MS-PBEl predicts that BeZnGe2P2As2 (P1) has a volume of 20.1 Å³/atom.

DD-r2SCANH gives Rb2TaSBr5 (I4mm) (on the lattice of Cs2TaSBr5) a calculated E_gap of 4.25 eV.

r2SCAN gives Al2GaAs3 (R3) a volume of 22.8 Å³/atom.

MGGAC gives BaBeGeO4 (Cm) a CBM effective mass of 0.49 m₀.

LDA gives Li3Zn (P4/mmm) a volume of 15.8 Å³/atom.

HSE06 gives AlB2N3 (Cmc2_1) a calculated E_gap of 5.77 eV.

LDA predicts that Cl (R-3m) (remark: without LO-TO splitting) has a highest optical phonon frequency at Γ of 495 cm-1. Measurements on Cl (Cmce) find a highest zone-centre phonon of 539 cm⁻¹ (Raman spectroscopy).

PBEsol predicts that HgPbF6 (R-3) has a lowest q = 0 optical phonon frequency ν_opt (minus sign if imaginary) of 74.57 cm-1.

r2SCAN predicts that chalcopyrite AgInS2 (I-42d) (+1.5% shear strain between [100] and [001]) has a calculated lowest direct bandgap of 0.819 eV. When unstrained AgInS2 (tetragonal chalcopyrite, I-42d) is measured, the band gap is 1.87 eV.

PBEsol gives Y4Cu3Ir (Im-3m) a volume of 19.8 Å³/atom.

PBEsol gives HfCr2 (Fd-3m) an electronic density of states near the Fermi level (within about 0.2 eV) of 0.572 states/eV per atom.

LDA predicts that LaGaAl (P-6m2) has a calculated E_gap of 0.00 eV.

r2SCAN gives pyrochlore Lu2Ge2O7 (Fd-3m) a ρ_calc of 8.531 g/cc, an average nearest-neighbor distance of 1.959 Å, a length of lattice vector a of 9.815 Å and an avg. NN distance at the Ge site (6 neighbors) of 1.897 Å.

r2SCAN gives MnP-type PtGe (Pnma) (-1.5% biaxial strain in the (001) plane) a volume of 16.2 Å³/atom. Experimentally, unstrained PtGe (Pnma) has a volume of 16.14 Å³/atom (diffraction).

HSE06 gives KAgO2 (C2/c) (+1% biaxial strain in the (001) plane) a calculated E_gap of 2.88 eV.

HSE06 gives ZrTi2O6 (Cm) (at 10 GPa) a volume of 10.9 Å³/atom.

HSE06 predicts that HfVF6 (Fm-3m) has a calculated E_gap of 3.80 eV.

WC predicts that MgAgZn2 (I4/mmm) has an electronic density of states near the Fermi level (within about 0.2 eV) of 0.263 states/eV per atom and an average Fermi velocity of 10.32 10⁵ m/s.

r2SCAN predicts that ZnCdSn2P2As2 (C2) (+3% uniaxial strain along [001]) (remark: without LO-TO splitting) has a highest optical phonon frequency at Γ of 324 cm-1.

PBEsol+DMFT gives ZrTiNi2Ge4 (P4mm) (at 5 GPa) a largest long-lived d-shell local moment in the paramagnetic state of 0.148 μ_B, a maximum instantaneous local moment of a d shell of 1.624 μ_B and a m*/m_band of 1.224.

PET-OMat-S (machine-learned potential) gives MnIr4 (I4/m) (remark: not the ground state) a volume of 14.1 Å³/atom.

r2SCAN+SOC gives Na3VS3Se (R3m) a heat of formation of -1.16 eV atom⁻¹.

PET-OMat-S (machine-learned potential) gives Nb2ZnC (P6_3/mmc) (+2% biaxial strain in the (10-10) plane) a volume of 15.2 Å³/atom.

rVV10 predicts that ZrTe2S6 (C2/m) (-3% biaxial strain in the (001) plane) has a lowest q = 0 optical phonon frequency ν_opt (minus sign if imaginary) of 36.93 cm-1.

r2SCAN0 predicts that Mg3VO4 (P2/c) (-1.2% biaxial strain in the (100) plane) has a calculated E_gap of 4.86 eV.

PET-OMAD-S (machine-learned potential) gives Pt2SSe (P-4m2) (-1% uniaxial strain along [110]) (remark: without LO-TO splitting) a highest optical phonon frequency at Γ of 419 cm-1.

r2SCAN predicts that LaLu2Ga2 (I4/mmm) has a heat of formation of -0.54 eV atom⁻¹.

SevenNet-l3i5 (machine-learned potential) gives InAl3As4 (P3m1) a lowest q = 0 optical phonon frequency ν_opt (minus sign if imaginary) of 46.13 cm-1.

HSE06 predicts that TiTaRuAl (Pmmm) has a calculated E_gap of 0.00 eV.

PBEsol gives Cd6ZnS2Se5 (R3m) (remark: without LO-TO splitting) a highest optical phonon frequency at Γ of 288 cm-1.

r2SCAN predicts that Pb2HgSn3Se6 (C2/m) has a ρ_calc of 7.094 g/cc, a unit cell dimension b of 4.334 Å, a lattice constant c of 8.743 Å, a ∠(a, c) of the conventional cell of 105.8 ° and an avg. NN distance at the Hg site (6 neighbors) of 2.983 Å.

DD-RSH-CAM gives TiSiO4 (Cmmm) (+3% shear strain between [010] and [001]) a calculated lowest direct bandgap of 3.688 eV.